Task: estimate the SevenNet-l3i5 (machine-learned potential) result for monoclinic YInSi2O7 (C2).
Answer: volume 12.9 Å³/atom

Task: estimate the CHGNet 0.3.0 (machine-learned potential) result for Mo3WSi8 (Immm) (+1% biaxial strain in the (010) plane).
Answer: energy relative to the unstrained cell 1.335 meV/atom and mean in-plane stress, positive in tension 1.669 GPa

Task: estimate the DFT-PBEsol result for orthorhombic lead hafnium titanium oxide (Pb2HfTiO6) (Pmm2).
Answer: lowest optical phonon at the zone centre (negative if imaginary) -35.85 cm⁻¹

Q: What does MACE-MPA-0 (machine-learned potential) give for rhombohedral magnesium zinc oxide (Mg4Zn3O7) (R-3m)?
A: The bulk modulus is 160 GPa.

Task: estimate the DFT-PBE result for an isolated sheet of ScSb3SeTe5 (remark: doubtful).
Answer: electron affinity 4.46 eV

Q: What does DFT (LDA) give for trigonal TiSiC2 (P3m1)?
A: The lattice constant a is 3.152 Å, the lattice constant c is 15.78 Å, the density is 3.670 g/cm³, the mean distance to the nearest neighbour is 1.918 Å, the shortest distance from Ti to its first shell of neighbours is 1.958 Å and the longest distance from Ti to its first shell of neighbours is 2.054 Å.

Q: What does DFT-r2SCAN give for cubic cesium copper indium iodide (Cs2CuInI6) (Fm-3m) (under 2 GPa) (remark: without LO-TO splitting)?
A: The top optical phonon is 141 cm-1.

Q: What does DFT-PBEsol give for rhombohedral Nb2Zr2C3N (R-3m)?
A: The density is 7.424 g/cm³, the mean distance to the nearest neighbour is 2.253 Å, the lattice constant a is 3.213 Å, the lattice constant c is 31.40 Å and the mean distance from the Nb site to its 6 nearest neighbours is 2.229 Å.

Task: estimate the DFT-r2SCAN result for rhombohedral CuScHfTiO6 (R3).
Answer: energy of formation -3.07 eV/atom

Task: estimate the AM05 result for NiCu3 (Pmmm) (remark: doubtful).
Answer: density of states within about 0.2 eV of the Fermi level 0.536 states/eV per atom

Q: What does DFT-PBEsol give for Ge2COS (Cc) (-0.75% biaxial strain in the (001) plane)?
A: The hole mass (harmonic mean over directions) is 1.602 m_e.

Task: estimate the DFT-PBE result for wurtzite CuCl (ε_biax = -0.5% in the (0001) plane).
Answer: energy relative to the unstrained cell 0.285 meV/atom and mean in-plane stress, positive in tension -0.303 GPa

Task: estimate the DFT-PBE result for orthorhombic scandium niobium oxide (ScNbO4) (Cmmm) ([100] axis strained uniaxially by -0.75%).
Answer: lattice constant a 6.651 Å, lattice constant b 6.916 Å, lattice constant c 3.142 Å, density 4.638 g/cm³, mean distance to the nearest neighbour 2.003 Å and shortest distance from Nb to its first shell of neighbours 1.958 Å

Task: estimate the DFT (LDA) result for tetragonal intermetallic IrCu2Al6 (I4/mmm) (under 3 GPa).
Answer: computed band gap 0.00 eV

Q: What does Stillinger-Weber (force field) give for hexagonal zinc sulfide (ZnS) (P6_422) (remark: doubtful: it relaxed to a cell whose proportions differ from the given one's by over 8%)?
A: The volume is 18.5 Å³/atom.
Experiment gives ZnS (8-layer polytype, P63mc) a volume of 19.71 Å³/atom (diffraction).

Task: estimate the revPBE result for beta-CuPd (ε_biax = +2% in the (001) plane) (remark: doubtful).
Answer: density of states within about 0.2 eV of the Fermi level 0.698 states/eV per atom and mean in-plane stress, positive in tension 1.649 GPa

Task: estimate the DFT-PBEsol result for an isolated sheet of GeSc2Te4.
Answer: energy of formation -0.84 eV/atom

Q: What does DFT-PBE give for vacancy-ordered double perovskite Cs2TiCl6 (under 1.5 GPa)?
A: The mean electron mass is 2.80 m_e.

Q: What does DFT-r2SCAN give for trigonal Se (P3_221) (remark: without LO-TO splitting)?
A: The top optical phonon is 246 cm-1.
In the lab, it shows a highest zone-centre phonon of 237 cm⁻¹ (trigonal selenium, single crystal, A1, Raman).

Q: What does DFT (LDA) give for tetragonal ZnNiPCl (I-4m2) (under 1.5 GPa)?
A: The density of states within about 0.2 eV of the Fermi level is 0.560 states/eV per atom.

Task: estimate the PET-OMat-S (machine-learned potential) result for monoclinic RuPdNi2Si2Ge2 (Pm).
Answer: lowest optical phonon at the zone centre (negative if imaginary) 106.1 cm⁻¹

Task: estimate the AM05 result for rhombohedral strontium zirconium nitride (SrZrN2) (R-3m) (remark: without LO-TO splitting).
Answer: top optical phonon 584 cm-1

Q: What does DFT-PBEsol give for trigonal MgZn5S4Te2 (P3m1) (ε_biax = +3% in the (0001) plane)?
A: The lattice constant a is 4.089 Å, the lattice constant c is 19.52 Å, the density is 4.317 g/cm³, the mean distance to the nearest neighbour is 2.408 Å, the shortest distance from Te to its first shell of neighbours is 2.580 Å and the longest distance from Te to its first shell of neighbours is 2.776 Å.

Task: estimate the DFT-PBEsol result for monoclinic CoNi3Ge2Si2 (Pm) (ε_biax = +2.25% in the (001) plane).
Answer: density of states within about 0.2 eV of the Fermi level 0.305 states/eV per atom, energy relative to the unstrained cell 10.56 meV/atom and mean in-plane stress, positive in tension 5.797 GPa

Task: estimate the DFT-PBEsol result for monoclinic copper indium fluoride (CuInF4) (C2/m) (ε_biax = -1.6% in the (001) plane).
Answer: energy relative to the unstrained cell 1.581 meV/atom and mean in-plane stress, positive in tension -0.972 GPa

Q: What does RPBE give for orthorhombic VOS (Pmn2_1)?
A: The density of states within about 0.2 eV of the Fermi level is 0.461 states/eV per atom, the spin polarisation near the Fermi level is 46.57 % and the largest spin moment on one atom is 0.910 μB.

Q: What does DFT-PBE give for LiSbO2 (Pmma) (+3% biaxial strain in the (001) plane)?
A: The mean in-plane stress, positive in tension is 4.971 GPa.

Q: What does DFT-PBEsol give for monoclinic In4N3Cl3 (Cm) (ε_biax = -0.5% in the (001) plane)?
A: The longest distance from Cl to its first shell of neighbours is 2.817 Å and the strain normal to the (001) plane is 0.664 %.

Q: What does DFT-PBE give for rhombohedral lanthanum aluminum oxide (LaAl3O6) (R3) (lattice parameters set to InAl3O6 values)?
A: The shear modulus (Hill average) is 120.0 GPa, the Young's modulus (Hill average) is 307.2 GPa, the elastic constant C11 is 449.8 GPa, the elastic constant C12 is 160.7 GPa and the elastic constant C13 is 121.5 GPa.

Task: estimate the revPBE result for cubic GeSe (ε_biax = +3% in the (001) plane).
Answer: computed smallest direct gap 0.396 eV
Measurements on unstrained GeSe (Pnma) find a smallest direct gap of 1.15 eV (single crystal, room-temperature absorption).

Q: What does LAK give for trigonal GaAlAsSb (P3m1) (sheared by +1.8% between the [1-100] and [0001] axes)?
A: The energy relative to the unstrained cell is 0.951 meV/atom and the shear stress is 0.583 GPa.

Task: estimate the DFT-PBE result for orthorhombic manganese iron ruthenium arsenide (Mn3Fe2RuAs3) (Amm2) ([100] axis strained uniaxially by -0.8%).
Answer: density of states within about 0.2 eV of the Fermi level 0.441 states/eV per atom, spin polarisation near the Fermi level -42.93 %, largest spin moment on one atom 3.157 μB, energy relative to the unstrained cell 0.197 meV/atom and uniaxial stress, positive in tension -0.580 GPa